Calculated properties

## MgLa$_{2}$GeO$_{6}$ [R$\bar{3}$], at 15 gigapascals
PBE0 results
lowest ω$_{opt}$(Γ) (< 0 if imaginary): 44.14 1/cm

## Ti3MoRu4 [Pmmm]
DFT-PBEsol results
enthalpy of formation: -0.5 eV atom⁻¹

## Mg2CdSe3 [Cc]
DFT-PBEsol results
atomic volume: 27 Å^3/atom

## CuPS$_{3}$ [P4$_{2}$/mnm], at 8 gigapascals
DFT-HSE06 results
atomic volume: 18 Å^3/atom

## ordered Sc$_{2}$Hf$_{0.5}$Ti$_{0.5}$Ir$_{3}$ [C2/m]
DFT-r2SCAN results
density of states within about 0.4 eV of the Fermi energy: 0.442 states/eV per atom
frequency of the highest optical mode at Γ in the computed cell: 293.5 1/cm
mixing energy relative to Sc$_{2}$HfIr$_{3}$ and Sc$_{2}$TiIr$_{3}$ in the Cmmm structure: 4.851 meV atom⁻¹

## LaCoIrGe2 [I-4m2]
DFT-HSE06 results
computed band gap: 0.0 eV

## In$_{4}$GaAlAs$_{6}$ [P3m1]
optB88-vdW results
atomic volume: 28 Å^3/atom

## MoN [P63/mmc], -0.75% uniaxial strain along [0001]
DFT (LDA) results
atomic volume: 10 Å^3/atom
lab value: unstrained MoN (P63mc): volume = 10.01 Å³/atom (diffraction)

## Sr$_{4}$AsSbBr$_{2}$ [P2/m]
DFT-r2SCAN results
ε$_{∞}$ (isotropic average): 5.354
orientationally averaged refractive index in the long-wavelength limit: 2.314

## SbAsS2F2 [Pmn21]
HSE06+D3(BJ) results
computed min. direct gap: 2.140 eV
hole eff. mass (directional harmonic avg.): 0.969 mₑ

## MnNiPtAl [F$\bar{4}$3m]
DFT-PBEsol results
density of states within about 0.2 eV of the Fermi energy: 0.598 states/eV per atom
Fermi-surface average of v$_{F}$: 4.926 10⁵ m/s
spin polarization around the Fermi energy: -29.78 %
highest spin magnetic moment among all atomic sites: 3.539 μB

## Hf$_{2}$TiTe$_{6}$ [P$\bar{3}$m1]
BEEF-vdW results
density of states within about 0.2 eV of the Fermi energy: 0.369 states/eV per atom